When the Ti-Rh-Ni-Cu compound TiRhNiCu [Pmmm] (on the lattice of HfRhNiCu) is calculated with HSE06, the calculated band gap Eg is 0.00 eV.
We ran RS-DDH on h-BN [P6₃/mmc] (-1.5% uniaxial strain along [1-100]) and found that its calculated band gap Eg is 6.31 eV. Measurements on unstrained BN (hexagonal layered, P63/mmc) find a band gap of 6.08 eV (two-photon excitation spectroscopy).
We ran HSE06 on the Ca-Cu compound CaCu₃ [R-3m] and found that its calculated band gap Eg is 0.00 eV.
We ran GLLB-SC on Cd₆Te₅Se [P31m] and found that its calculated band gap Eg is 1.28 eV.
We ran GFN1-xTB (tight binding) on 3R-MoS₂ [R3m] (+2% uniaxial strain along [1-100]) (remark: doubtful: it relaxed to a cell whose proportions differ from the given one's by over 8%) and found that its calculated band gap Eg is 0.95 eV.
We ran r2SCAN on HgCd₃Se₄ (mercury cadmium selenide) [P-43m] and found that its calculated band gap Eg is 0.58 eV.
We ran MN15-L on rock-salt CdSe (+2% biaxial strain in the (001) plane) and found that its calculated band gap Eg is 0.25 eV. In experiments on unstrained CdSe (phase not stated), the band gap is 1.74 eV (bulk, direct).
When Rb₂SnCd₂Te₄ (rubidium tin cadmium telluride) [C2/m] (on the lattice of Rb2SnZn2Te4) is calculated with HSE06, the calculated band gap Eg is 1.48 eV.
We ran TM on TiSi₂C₃ [P3m1] and found that its calculated band gap Eg is 1.22 eV.
We ran HSE12 on the W-Cu-Rh compound W₂CuRh [Pmm2] and found that its calculated band gap Eg is 0.00 eV.
We ran r2SCAN on the Co-Pt-Ni compound Co₅PtNi₂ [I4/mmm] and found that its calculated band gap Eg is 0.00 eV.
When Mg3Y6Al2In [Immm] is calculated with HSE06, the calculated band gap Eg is 0.00 eV.